Q: What does DFT-HSE06 give for CoPd₅HfGe₄ (space group Amm2, orthorhombic)?
A: The energy of formation is -0.6 eV per atom.

Task: estimate the rev-vdW-DF2 result for InGeTe₃ (space group P3̄1m, trigonal).
Answer: elastic constant C44 8.55 GPa, highest zone-centre vibration of the computed cell 270.1 cm⁻¹ and Poisson's ratio (Hill average) 0.269

Task: estimate the DFT-r2SCAN result for BiGaO3 (space group Pmc21).
Answer: energy of formation -1.7 eV per atom

Task: estimate the HSE12s result for a neutral Nb-on-Zr antisite in ZrNb2N3 (space group P-6m2) (48-atom cell).
Answer: density of states within about 0.4 eV of the Fermi level 0.248 states/eV per atom

Q: What does PET-OMat-S (machine-learned potential) give for a neutral Ga-on-Mn antisite in TaMnGa2 (space group P4/mmm) (32-atom cell, from the pure elements)?
A: The defect formation energy is -0.1 eV.

Q: What does DFT-HSE06 give for the Lu_La defect in LaYIrZn (space group F4̄3m, cubic) (1 in 8) (remark: doubtful: it includes the strain energy of another functional's geometry)?
A: The substitution energy is -0.5 eV.

Q: What does r2SCAN+rVV10 give for NiTi₂O₅ (space group Cmcm, orthorhombic)?
A: The largest spin moment on one atom is 1.650 μB.

Task: estimate the SevenNet-0 (machine-learned potential) result for Ti₃GaAl₂ (space group C2/m, monoclinic) (remark: without LO-TO splitting).
Answer: top optical phonon 284 cm⁻¹

Q: What does DFT-HSE06 give for the V_Co[0] defect (next to 2 Co, 6 Ru, 2 Ti and 2 W) in TiWRu₃Co₃ (space group P4̄m2, tetragonal) (32-atom cell)?
A: The density of states within about 0.4 eV of the Fermi level is 0.662 states/eV per atom.

Task: estimate the DFT-r2SCAN result for a Ta₃NbV(1 0 0) slab (space group C2/m, monoclinic) (13.2 Å film).
Answer: surface energy 2.8 J/m²

Task: estimate the TM result for the As_Si defect (site 3 of 3) in Y₂Ir₃PtSi₄ (space group C222, orthorhombic) (1 in 12) (remark: doubtful: it includes the strain energy of another functional's geometry).
Answer: substitution energy 0.8 eV

Q: What does PBEsol+SOC give for hexagonal close-packed nickel?
A: The density of states within about 0.2 eV of the Fermi level is 1.971 states/eV per atom, the largest spin moment on one atom is 0.639 μB and the largest orbital moment on one atom, in size is 0.050 μB.
As measured, Ni (Fm-3m) has an ordered moment of 0.62 μB (for Ni, neutron scattering).

Q: What does DFT-PBEsol give for a UV₂O₆(112̄0) slab (space group P3̄1m, trigonal) (4.9 Å film)?
A: The largest spin moment on one atom is 0.389 μB.

Q: What does HSE06+D3(BJ) give for the V_Se[0] defect (site 5 of 6) in ZrSn₄S₄Se₆ (space group P3m1, trigonal) (45-atom cell) (remark: doubtful: the k-mesh, or the interpolation on it, may be too coarse)?
A: The net spin moment of the cell is 0.500 μB and the largest spin moment on one atom is 0.114 μB.

Task: estimate the DFT-PBEsol result for Ti₄C₂SbP (space group P6̄m2, hexagonal).
Answer: volume 13 Å³ per atom

Task: estimate the DFT-r2SCAN result for the Zn_Cu defect (site 2 of 4) in Ag₃Cu₄ (space group I4mm, tetragonal) (5% Zn).
Answer: lattice constant a 2.814 Å, lattice constant c 24.88 Å, mean distance from the doped site to its 13 nearest neighbours 2.701 Å and change in volume per atom 0.419 %

Q: What does r2SCAN+SOC give for Zr2Zn3Ga3 (space group Pmmm)?
A: The density of states within about 0.4 eV of the Fermi level is 0.244 states/eV per atom.

Task: estimate the DFT-r2SCAN result for a Mg₃Au₂Ag₂(0001) slab (space group R3̄m, rhombohedral) (13.4 Å film).
Answer: surface energy 1.0 J/m²

Q: What does DFT-r2SCAN give for a neutral Ag vacancy (5-fold site) in Ba2AuAg3Sn4 (space group P-4m2) (30-atom cell, from the pure elements)?
A: The defect formation energy is 0.7 eV.

Task: estimate the DFT-PBEsol result for NiPt₃Si₄ (space group Pm, monoclinic).
Answer: energy of formation -0.7 eV per atom

Q: What does rVV10 give for In substituting for Si in SiS2 (space group P21/c) (6.25% In)?
A: The net spin moment of the cell is 1 μB and the largest spin moment on one atom is 0.143 μB.

Task: estimate the DFT-HSE06 result for NbPd₅Zn (space group P4/mmm, tetragonal).
Answer: density of states within about 0.4 eV of the Fermi level 0.160 states/eV per atom

Task: estimate the DFT-r2SCAN result for I substituting for Te in Ag2ZnGeTe4 (space group I-42m) (1 in 16).
Answer: substitution energy 0.1 eV

Task: estimate the PET-OMat-S (machine-learned potential) result for Mg₃YZn₃ (space group P6₃/m, hexagonal).
Answer: energy of formation -0.2 eV per atom

Q: What does G0W0+BSE give for a 2D sheet of ordered GaSe₀.₅S₀.₅ (space group P2/m, monoclinic) (1 layer)?
A: The binding energy of the lowest direct exciton is 0.632 eV.

Task: estimate the DFT-r2SCAN result for the Sr_La defect in LaCu₄In (space group F4̄3m, cubic) (1 in 4).
Answer: substitution energy 0.9 eV

Q: What does DFT-PBEsol give for the V_Au[0] defect (site 2 of 4) in Au₃CuSn₄ (space group P3̄m1, trigonal) (48-atom cell, from the pure elements)?
A: The defect formation energy is 0.6 eV.

Task: estimate the MACE-MPA-0 (machine-learned potential) result for the Zn_Te[0] defect (site 5 of 5) in Mg₂Zn₄SeTe₅ (space group P3m1, trigonal) (36-atom cell, from the pure elements).
Answer: defect formation energy 2.8 eV

Task: estimate the DFT-PBEsol result for Co₄Cu₃NiP₄ (space group I4̄2m, tetragonal).
Answer: energy of formation -0.3 eV per atom

Task: estimate the PBEsol+SOC result for a UGe₃(1 1 1) slab (space group Pm3̄m, cubic) (4.8 Å film).
Answer: density of states within about 0.2 eV of the Fermi level 2.499 states/eV per atom

Q: What does HSE06+D3(BJ) give for ordered Hf₀.₂Ti₀.₈S₀.₈Se₁.₂ (space group P3m1, trigonal)?
A: The bulk modulus is 47 GPa.

Task: estimate the DFT-HSE06 result for Ca₂CdAs₂ (space group Cmc2₁, orthorhombic).
Answer: lattice constant a 4.318 Å, lattice constant b 16.45 Å, lattice constant c 7.231 Å, density 4.429 g/cm³, mean distance to the nearest neighbour 2.797 Å and shortest distance between two atoms 2.656 Å
In experiments on it, a = 4.316, b = 16.506, c = 7.142 Å (single crystal, single-crystal X-ray diffraction, on the paper's own axes).